First-principles data

Ni2SiO4 (space group Fd-3m)
functional: r2SCAN meta-GGA
remark: without LO-TO splitting
highest-frequency Γ mode without LO–TO splitting: 832 cm^-1
observed: highest zone-centre phonon = 848 cm⁻¹ (Raman)

Ti3Cu4 (space group I4/mmm, No. 139)
functional: PET-OMat-S (machine-learned potential)
remark: without LO-TO splitting
highest-frequency Γ mode without LO–TO splitting: 318 cm^-1

K2LuInO4 (space group P2/m, No. 10)
functional: GGA-PBEsol
remark: without LO-TO splitting
highest-frequency Γ mode without LO–TO splitting: 504 cm^-1

LiRhF6 (space group R-3, No. 148)
functional: SevenNet-l3i5 (machine-learned potential)
remark: without LO-TO splitting
highest-frequency Γ mode without LO–TO splitting: 587 cm^-1

SrMnF6 (space group R-3m, No. 166)
functional: r2SCAN meta-GGA
remark: without LO-TO splitting
highest-frequency Γ mode without LO–TO splitting: 631 cm^-1

ZnO2 (space group Pa-3), +2% biaxial strain in the (001) plane
functional: AM05
remark: without LO-TO splitting
highest-frequency Γ mode without LO–TO splitting: 861 cm^-1

Ge4S2Se5Te (space group P3m1, No. 156)
functional: r2SCAN+D3(BJ)
remark: without LO-TO splitting
highest-frequency Γ mode without LO–TO splitting: 361 cm^-1

Pt2Si (space group I4/mmm), +3.6% shear strain between [110] and [001]
functional: optB88-vdW
remark: without LO-TO splitting
highest-frequency Γ mode without LO–TO splitting: 326 cm^-1

Sn3Te2Se (space group P-3m1, No. 164)
functional: HSE06 hybrid DFT
remark: without LO-TO splitting
highest-frequency Γ mode without LO–TO splitting: 144 cm^-1

TiAuZn2 (space group F-43m)
functional: GGA-PBEsol
remark: without LO-TO splitting
highest-frequency Γ mode without LO–TO splitting: 219 cm^-1

indium nitride (InN) (space group F-43m, No. 216), +1.6% biaxial strain in the (001) plane
functional: GGA-PBEsol
remark: without LO-TO splitting
highest-frequency Γ mode without LO–TO splitting: 450 cm^-1
observed: InN (F-43m): highest zone-centre phonon = 457 cm⁻¹ (film, Raman scattering)

2H-YCuO2, +0.8% biaxial strain in the (10-10) plane
functional: GGA-PBEsol
remark: without LO-TO splitting
highest-frequency Γ mode without LO–TO splitting: 716 cm^-1

NaAgIn2S4 (space group I-4, No. 82)
functional: PBEsol+D3
remark: without LO-TO splitting
highest-frequency Γ mode without LO–TO splitting: 328 cm^-1

YIrP (space group P-62m, No. 189)
functional: PET-OMat-S (machine-learned potential)
remark: without LO-TO splitting
highest-frequency Γ mode without LO–TO splitting: 325 cm^-1

ordered GaP0.5Sb0.5 (space group R3m, No. 160), -1.2% biaxial strain in the (0001) plane
functional: r2SCAN meta-GGA
remark: without LO-TO splitting
highest-frequency Γ mode without LO–TO splitting: 360 cm^-1

HfSn4S6Se4 (space group P3m1, No. 156), +1.5% biaxial strain in the (0001) plane
functional: r2SCAN+D3(BJ)
remark: without LO-TO splitting
highest-frequency Γ mode without LO–TO splitting: 341 cm^-1

Ga5Al2As4Sb3 (space group R3m, No. 160), -0.5% biaxial strain in the (10-10) plane
functional: r2SCAN meta-GGA
remark: without LO-TO splitting
highest-frequency Γ mode without LO–TO splitting: 375 cm^-1

La2HfZrGe2 (space group Immm, No. 71)
functional: HSE06 hybrid DFT
remark: without LO-TO splitting
highest-frequency Γ mode without LO–TO splitting: 182 cm^-1

AgB (space group I4/mmm, No. 139)
functional: r2SCAN meta-GGA
remark: without LO-TO splitting
highest-frequency Γ mode without LO–TO splitting: 994 cm^-1

La3CuSnSe7 (space group P6_3, No. 173), +2.4% biaxial strain in the (0001) plane, other dimensions held
functional: GGA-PBEsol
remark: without LO-TO splitting
highest-frequency Γ mode without LO–TO splitting: 252 cm^-1

Hf3InN (space group Pmmm, No. 47)
functional: GGA-PBEsol
remark: without LO-TO splitting
highest-frequency Γ mode without LO–TO splitting: 588 cm^-1

ordered Si0.125Ge0.875 (space group P-4m2, No. 115), at 4 GPa
functional: DFT-LDA
remark: without LO-TO splitting
highest-frequency Γ mode without LO–TO splitting: 415 cm^-1

CdCo3O4 (space group R-3m, No. 166)
functional: PET-OMat-S (machine-learned potential)
remark: not the ground state; without LO-TO splitting
highest-frequency Γ mode without LO–TO splitting: 508 cm^-1

MoNi2 (space group Immm), on the lattice of MoPt2
functional: PET-MAD-S 1.6 (machine-learned potential)
remark: without LO-TO splitting
highest-frequency Γ mode without LO–TO splitting: 165 cm^-1

Mo2WRu3Ni6 (space group C2/m, No. 12), -2.4% biaxial strain in the (001) plane
functional: r2SCAN meta-GGA
remark: without LO-TO splitting
highest-frequency Γ mode without LO–TO splitting: 286 cm^-1

Nb6Cu3Ag (space group Amm2, No. 38), -2.25% biaxial strain in the (010) plane, other dimensions held
functional: PET-OMat-S (machine-learned potential)
remark: without LO-TO splitting
highest-frequency Γ mode without LO–TO splitting: 256 cm^-1

ScGaAlN3 (space group Imm2, No. 44), +1.5% uniaxial strain along [010]
functional: r2SCAN meta-GGA
remark: without LO-TO splitting
highest-frequency Γ mode without LO–TO splitting: 660 cm^-1

InGa5N5Sb (space group P3m1)
functional: GGA-PBEsol
remark: without LO-TO splitting
highest-frequency Γ mode without LO–TO splitting: 714 cm^-1

Y2ZnAl6 (space group C2/m)
functional: GGA-PBEsol
remark: doubtful: it relaxed to a cell whose proportions differ from the given one's by over 8%; without LO-TO splitting
highest-frequency Γ mode without LO–TO splitting: 340 cm^-1

Ca2AgMg (space group Amm2)
functional: SevenNet-l3i5 (machine-learned potential)
remark: without LO-TO splitting
highest-frequency Γ mode without LO–TO splitting: 197 cm^-1

Pb2Fe2OS2F2 (space group I4/mmm, No. 139)
functional: r2SCAN meta-GGA
remark: doubtful: the run may have ended in a false, metastable or unconverged electronic or spin state; without LO-TO splitting
highest-frequency Γ mode without LO–TO splitting: 527 cm^-1

orthorhombic perovskite lanthanum yttrium oxide, at 3 GPa
functional: r2SCAN+D3(BJ)-ATM
remark: without LO-TO splitting
highest-frequency Γ mode without LO–TO splitting: 629 cm^-1